Simulation summary

According to EAM (force field), Ta3Co4Al in P4/mmm has a volume per atom of 14 Å³/atom. At the PBEsol+DMFT level, Mg2Mn2S3Se in Cm (+3% uniaxial strain along [001], other dimensions held) shows a maximum PM-phase persistent d-shell moment of 4.813 μ_B and a maximum equal-time d-shell moment of 4.832 μ_B. At the r²SCAN level, Fe4CoNi15 in P4/mmm (at 6 GPa) shows a DOS within ~0.4 eV of E_F of 0.709 states/eV per atom, a spin polarization ratio near the Fermi energy of -60.08 % and a maximum local spin moment of 3.175 μ_B. Experimentally, GaP (cubic, F-43m) has a formation enthalpy of -102 kJ/mol. At the SG4 level, B1 GaP shows a formation enthalpy of -0.1 eV atom⁻¹. According to PBEsol+SOC, BrLaNiO6 in P312 (lattice parameters set to LaNiO6I values) has a maximum local spin moment of 1.506 μ_B and a largest single-atom μ_orb (magnitude) of 0.137 μ_B. According to PBEsol+D3, CsKMgPb in Ama2 has a DOS within ~0.2 eV of E_F of 0.392 states/eV per atom. According to PBEsol, Br5Cs2Rh in P4/mmm (remark: doubtful) has a DOS within ~0.2 eV of E_F of 1.064 states/eV per atom. According to WC, Be2HgSe3 in Cc has a computed band-gap energy of 1.5 eV. According to r²SCAN, RhAuCu4 in Pmmm (+1.5% biaxial strain in the (001) plane) has a computed band-gap energy of 0.0 eV. According to r²SCAN, Hf4PdPtNi2Si4 in Pm has a formation enthalpy of -0.9 eV atom⁻¹. According to r²SCAN, CoGaInO6Sc in R3 has a volume per atom of 11 Å³/atom. According to SG4, La5Se4Y in I4/m has a volume per atom of 28 Å³/atom. According to r2SCAN+SOC, Ag6ZnGa in P4/mmm has a DOS within ~0.2 eV of E_F of 0.306 states/eV per atom. Measurements on RuV (Pm-3m) find a = 3.003 Å (polycrystal, X-ray diffraction). At the r²SCAN level, B2 RuV shows a unit-cell edge length a of 2.986 Å, a ρ_calc of 9.481 g cm⁻³ and a mean distance to the closest neighbouring atom of 2.586 Å. According to vdW-DF-cx, Cl6CrInSn in P3 (shear strain of +3% between the [1-100] and [11-20] directions) has a computed band-gap energy of 1.3 eV. At the r²SCAN level, Rh3Ru5 in P2/m (2 GPa) shows a volume per atom of 14 Å³/atom.